Simulation summary

hexagonal WMoS2Se2 (P-6m2), +1% strain applied along the [1-100] axis by PBE+D3(BJ) (remark: doubtful) => mean electronic dielectric constant ε_∞ 13.08
tetragonal CsPbBrCl2 (P4/mmm) by PBEsol (remark: doubtful) => mean electronic dielectric constant ε_∞ 4.235, long-wavelength index of refraction (isotropic average) 2.058
wurtzite CdS by PBEsol (remark: doubtful) => mean electronic dielectric constant ε_∞ 6.259, long-wavelength index of refraction (isotropic average) 2.502; vs measured: electronic permittivity = 5.27 (298 K), refractive index = 2.5 (visible spectrum)
cubic ordered Sc0.75In0.25N (Pm-3m), biaxial ε_∥ = -2.4%, (001) plane by PBE (remark: doubtful) => mean electronic dielectric constant ε_∞ 11.90, long-wavelength index of refraction (isotropic average) 3.450
orthorhombic SrHgPBr (Pmm2), -1% strain applied along the [010] axis by r2SCAN+D3(BJ) (remark: doubtful) => mean electronic dielectric constant ε_∞ 7.170, long-wavelength index of refraction (isotropic average) 2.678
trigonal Se (P3_221), biaxial ε_∥ = +2.4%, (0001) plane by PBEsol+D3(BJ) (remark: doubtful) => mean electronic dielectric constant ε_∞ 18.26, long-wavelength index of refraction (isotropic average) 4.273; vs measured: unstrained Se (trigonal, P3121): electronic permittivity = 12 (along c, far-infrared reflectivity), refractive index = 3 (single crystal, at 589 nm, in the basal plane)
hexagonal Na2Be2AsSb (P-6m2) by PBEsol (remark: doubtful) => mean electronic dielectric constant ε_∞ 9.472, long-wavelength index of refraction (isotropic average) 3.078
tetragonal GeO2, +3% biaxial (001) strain at constant perpendicular cell length by PBE (remark: doubtful) => mean electronic dielectric constant ε_∞ 4.904, long-wavelength index of refraction (isotropic average) 2.214; vs measured: unstrained GeO2 (P42/mnm): electronic permittivity = 4.4 (along c); unstrained GeO2 (tetragonal, rutile, P42/mnm): refractive index = 2.05